Simulation summary

Formula; Space group; Case; Method; Result; experimental value
Sr2Cr3As2O2; I-4m2; -; HSE; "electronic DOS in a window of about ±0.2 eV centered on the Fermi energy 0.258 states/eV per atom; spin polarisation of the electronic states near the Fermi level 25.90 %; max. atomic spin moment ms 3.669 μ_B"; Sr2Cr3As2O2 (I4/mmm): ordered moment 2.19 μB (for Cr, 4 K, neutron powder diffraction)
YAlSi; P4/nmm; -; rSCAN; electronic DOS in a window of about ±0.2 eV centered on the Fermi energy 0.469 states/eV per atom; -
Nb3VZn2C2; P3m1; -; TPSS; electronic DOS in a window of about ±0.2 eV centered on the Fermi energy 0.455 states/eV per atom; -
Y2RuNiZn; Imm2; (001)-plane biaxial strain: +2%, cell clamped out of plane; r2SCAN+rVV10; "electronic DOS in a window of about ±0.2 eV centered on the Fermi energy 0.649 states/eV per atom; E_strained − E_unstrained 10.44 meV per atom; average of the two in-plane principal stresses (tension taken as positive) 4.162 GPa"; -
AgSc4Zr; P4/mmm; -; HSE; electronic DOS in a window of about ±0.2 eV centered on the Fermi energy 0.894 states/eV per atom; -
Sn3TeS2Se3; P3m1; -; r2SCAN+rVV10; electronic DOS in a window of about ±0.2 eV centered on the Fermi energy 0.141 states/eV per atom; -
ZrIr2As2; I4/mmm; -; r²SCAN; electronic DOS in a window of about ±0.2 eV centered on the Fermi energy 0.403 states/eV per atom; -
Co2PtNi; I4/mmm; (100) in-plane biaxial strain of -2%; LDA (VWN); "electronic DOS in a window of about ±0.2 eV centered on the Fermi energy 1.212 states/eV per atom; ⟨vF⟩ 2.823 10⁵ m/s; spin polarisation of the electronic states near the Fermi level -69.64 %; max. atomic spin moment ms 1.746 μ_B"; -